DFT results

formula	symmetry	case	functional	result	lab value
Fe3Sn	R-3m	-	DFT (r2SCAN)	net spin moment 1.99 μB per atom	Fe3Sn (P63/mmc): saturation moment per atom = 1.7 μB (single crystal, 2 K, SQUID magnetometry)
SrSi4O9	Pbcm	-	hybrid DFT (HSE06)	calculated minimum direct energy gap 6.63 eV	-
ordered Ba0.5Ca0.5Te	R-3m	-	r2SCAN+rVV10	formation energy -1.99 eV/atom	-
cubic spinel zinc orthogermanate	Fd-3m	H in an interstitial position (H_i)	derived from HSE06, and from a hydrogen-like model (on r2SCAN's band mass), and from the study of a defect (r2SCAN, against HSE06's band edges)	energy of formation of singly positively charged hydrogen with the Fermi energy at the hydrogen donor level 2.09 eV	-
CaCo2Si2	I4/mmm	-	DFT (r2SCAN)	volume per atom 14.8 Å³/atom	-
InMo3Re3Te6Se2	R3	(10-11) facet	r2SCAN+rVV10	surface energy 0.43 J/m2	-
BaCaFe2O5	P4/mmm	-	r2SCAN+U	bulk modulus K 138 GPa	-
Rh7PdZn6Te	Pmm2	-	DFT (r2SCAN)	modulus of rigidity 74 GPa; Young's modulus (Y) 196 GPa	-
NdSbSiO6	P312	-	DFT (r2SCAN)	bulk modulus K 173 GPa	-
Ag3Cu3P2S8	P1	-	the study of doping limits (r2SCAN, against HSE06's band edges)	E_CBM − E_pin for n-type doping 1.38 eV; p-type dopability limit above the valence band edge -0.72 eV	-
ZnNb5S12	P2/c	-	optB88-vdW	formation energy -0.95 eV/atom	-
Ti4Ta5W4Al3	Fm-3m	-	DFT (PBEsol)	net spin moment 0.00 μB per atom	-